Computed values

tetragonal Ti2RuPd (space group P4/mmm), Ru-99 Mossbauer data
functional: r2SCAN
Ru isomer shift relative to Ru metal: 0.08 mm/s
Ru quadrupole interaction eQV_zz: 0.26 mm/s
main component V_zz of the EFG tensor at Ru: 3.30 ×10²¹ V/m²
Ru-site field-gradient asymmetry parameter: 0.00

C8H23AgN2O5 (space group P-1)
functional: r²SCAN+rVV10
calculated minimum direct band gap: 3.88 eV

rhombohedral Na4Ce3BiS8 (space group R-3m)
functional: r2SCAN
m_e* (∥ ab): 4.4 m0
m_e* along c: 26 m0

orthorhombic SrZnOS (space group Cmc21)
functional: r2SCAN
density of states effective mass for electrons: 0.30 m0
electron effective density of states (Nc) at 300 K: 4.1e+18 per cm³
energy offset of the second conduction band from the first: 1.48 eV
valence-band hole effective mass: 1.4 m0
density of states effective mass of holes: 2.0 m0
300 K effective density of valence-band states N_V: 7.3e+19 per cm³

hexagonal LuPbH (space group P-6m2)
functional: r2SCAN
N(E_F) including spin-orbit coupling: 0.21 per eV per atom

tetragonal LaScIn (space group P4/nmm)
functional: r2SCAN
Re ε_r at 633 nm wavelength: -2.4
ε″(633 nm): 19

Am2Pd3AuSi4 (space group P-4m2)
functional: r2SCAN
net spin moment: 0.0 μB per atom

rhombohedral La6ReO12 (space group R-3)
functional: r2SCAN
abs(m_spin) on Re (SOC): 0.40 Bohr magnetons
net spin magnetic moment including spin–orbit interaction: 0.88 μB per formula unit

La3Ir2Ga3 (space group Cmcm)
functional: r2SCAN
mean atoms-in-molecules (AIM) basin volume for La: 23.2 Å^3
mean atoms-in-molecules (AIM) basin volume for Ir: 26.5 Å^3
mean atoms-in-molecules (AIM) basin volume for Ga: 20.6 Å^3

monoclinic Zn3Al (space group C2/m)
functional: r2SCAN
worst-axis ρ_0λ: 7.81 ×10⁻¹⁶ Ω m²

rhombohedral RhTi3Te6 (space group R-3)
functional: r2SCAN
L* value: 71
a* (CIELAB colour): 3
b*: 2
CIELAB chroma: 3

hexagonal BaMg6Au4 (space group P-6m2)
functional: r2SCAN
number of electrons in occupied 5p states per Ba atom: 6.0
occupied Ba 5p band centre relative to E_F: -13.78 eV
number of electrons in occupied 5d states per Au atom: 9.8
occupied Au 5d band centre relative to E_F: -4.99 eV

triclinic Te2O3F2 (space group P-1)
functional: r²SCAN+rVV10
E above hull: 0.0 meV per atom
cohesive energy (E_coh): 3.76 eV/atom
mass density: 5.71 g/cm^3
formation energy with SOC: -1.549 eV/atom

tetragonal Ba2Mg (space group I4/mmm)
functional: r2SCAN
calculated VBM–CBM gap: 0.0 eV

HfIr2Si2 (space group I4/mmm)
functional: r2SCAN
plasma frequency ω_p: 5.22 eV
√⟨v_F²⟩: 7.35 ×10⁵ m/s
ρ·λ: 13.7 ×10⁻¹⁶ Ω m²
ω_p,min: 4.60 eV
maximum plasma frequency: 6.28 eV
ρλ along the most favorable axis: 9.82 ×10⁻¹⁶ Ω m²

NiCr2O4 (space group I41/amd)
functional: HSE06
maximum absolute local magnetic moment on Cr (atomic-sphere integration): 2.47 Bohr magnetons
maximum absolute local magnetic moment on Ni (atomic-sphere integration): 1.67 Bohr magnetons
observed: NiCr2O4 (Fddd): ordered moment 1.49 μB (for Cr, 2 K, neutron powder diffraction), ordered moment 1.83 μB (for Ni, 2 K, neutron powder diffraction)

tetragonal Fr4KF5 (space group I4/m)
functional: r2SCAN
d_NN(K–F): 2.71 angstrom
d_NN(Fr–F): 2.98 angstrom

monoclinic PbCdI2Br2 (space group C2/m)
functional: HSE06
calculated VBM–CBM gap: 3.4 eV

monoclinic Cs2Zn2CrTe4 (space group C2/m)
functional: r²SCAN+rVV10
d_NN(Zn–Te): 2.63 angstrom
d_NN(Cr–Te): 2.81 angstrom
d_NN(Cs–Te): 3.80 angstrom

rhombohedral CsRb2Cu3As2 (space group R-3m)
functional: HSE06
calculated minimum direct band gap: 2.00 eV
calculated E_gap with SO coupling: 1.99 eV

Ba2Mn2Sb2O (space group P63/mmc)
functional: r2SCAN
Weiss constant θ: -494 K

trigonal K3Mg2CoF9 (space group P-3m1)
functional: r²SCAN+U
mean atoms-in-molecules (AIM) basin volume for K: 17.2 Å^3
mean atoms-in-molecules (AIM) basin volume for Mg: 4.4 Å^3
mean atoms-in-molecules (AIM) basin volume for Co: 8.9 Å^3
mean atoms-in-molecules (AIM) basin volume for F: 13.8 Å^3

tetragonal YTaSn (space group P4/nmm)
functional: r2SCAN
main component V_zz of the EFG tensor at Y: -3.53 ×10²¹ V/m²
Y-site field-gradient asymmetry parameter: 0.00
main component V_zz of the EFG tensor at Ta: 9.22 ×10²¹ V/m²
Ta-site field-gradient asymmetry parameter: 0.00
Ta quadrupolar coupling constant C_Q (absolute value): 706 MHz
maximum tantalum nuclear quadrupole resonance (NQR) frequency: 151 MHz

ScHfRu2 (space group P4/mmm)
functional: r2SCAN
R at λ = 450 nm: 42 %
R at λ = 550 nm: 47 %
R at λ = 633 nm: 50 %
R at λ = 650 nm: 50 %